First-principles data

crystal	symmetry	system	theory	remark	result	experimental value
Ag2Nb4O11	Cc, No. 9	-	r²SCAN	-	calculated VBM–CBM gap 2.5 eV	Ag2Nb4O11 (R3c): band gap = 3.1 eV
Sc7Ru2Te2	Imm2, No. 44	-	r²SCAN	the magnetic order is undecided	maximum local magnetic moment 0.38 μ_B; μ0M 0.07 T; Fermi-level spin polarization magnitude 16 %	-
Cu3MnTe4	P-43m, No. 215	-	r²SCAN	-	volume 25 A^3/atom	-
Ta4Ga2C(001) surface	Pbam, No. 55	-	r²SCAN	-	surface energy γ 2.5 J m⁻²	-
Co4Ta2O9	P-3c1, No. 165	-	r²SCAN	-	modulus of rigidity (G) 51 GPa; elastic modulus 141 GPa	-
AsS2	P21, No. 4	-	HSE06	-	calculated Eg^dir 2.06 eV	-
K2Sn2Se5	C2/c, No. 15	-	r²SCAN	-	net spin moment 0.0 μ_B/atom	-
brizziite (NaSbO3)	-	-	HSE06	-	volume 13 A^3/atom	volume = 12.92 Å³/atom (diffraction)
TeSeO4	Ima2, No. 46	point defect Al_Te	the study of a defect (r2SCAN, against HSE06's band edges)	-	defect formation energy (DFE) with EF at the center of the band gap, under defect-favoring growth conditions 0.62 eV	-
Ti8C2N	C2/m, No. 12	tin dissolved at low concentration	r²SCAN	-	enthalpy of solution of Sn 1.11 eV; enthalpy of solution of Sn at saturation 2.43 eV; Sn solute misfit volume ΔV 3.5 Å^3	-
Pb2Cu4CdZnS8	P-42m	-	r²SCAN	-	ΔEf -0.4 eV per atom	-
Cu2SiS3	Cmc21, No. 36	-	derived from HSE06, and from the study of doping limits (r2SCAN+rVV10, against HSE06's band edges)	-	energy span from the hole-doping limit to the electron-doping limit 1.66 eV	-